Simulation summary

Crystal & Symmetry & Functional & Formation energy [eV per atom] & expt. \\
\hline
NbZnGa2 & P4/mmm & r²SCAN & -0.2 & - \\
Ba2Cl2F4O2U & C2/m, monoclinic & r²SCAN & -3.5 & - \\
RbB2F7 & Imm2 & r2SCAN+rVV10 & -3.1 & - \\
CsPd2Sb2 (cesium palladium antimonide) & C2/m, monoclinic & r²SCAN & -0.6 & - \\
Na2InBr3 & Immm & vdW-DF-cx & -1.3 & - \\
KCrSe2 & R-3m & r²SCAN & -1.1 & - \\
K2TlTe6 (potassium thallium telluride) & Imm2, orthorhombic & r2SCAN+rVV10 & -0.5 & - \\
sodium tetrafluoroaluminate & Cmcm, orthorhombic & r2SCAN+rVV10 & -3.6 & - \\
C2N4PbSn & Pmc21, orthorhombic & r2SCAN+rVV10 & 0.1 & - \\
YbZnAlH & P4/nmm & PBE & -0.4 & - \\
PaSiTe & I4/mmm & r2SCAN+rVV10 & -0.8 & - \\
Rb3LuP2 & Ibam & r2SCAN+rVV10 & -0.8 & - \\
KSr2SbTe4 & R-3m & r2SCAN+rVV10 & -1.2 & - \\
Ti2Cu intermetallic & I4/mcm, tetragonal & r2SCAN+rVV10 & 0.0 & Ti2Cu (I4/mmm): formation enthalpy -24.6 kJ/mol (calorimetry) \\
BaMgSi (barium magnesium silicide) & P4/nmm, tetragonal & r²SCAN & -0.5 & - \\
Ca2CoH6 (calcium cobalt hydride) & Fm-3m, cubic & r²SCAN & -0.6 & - \\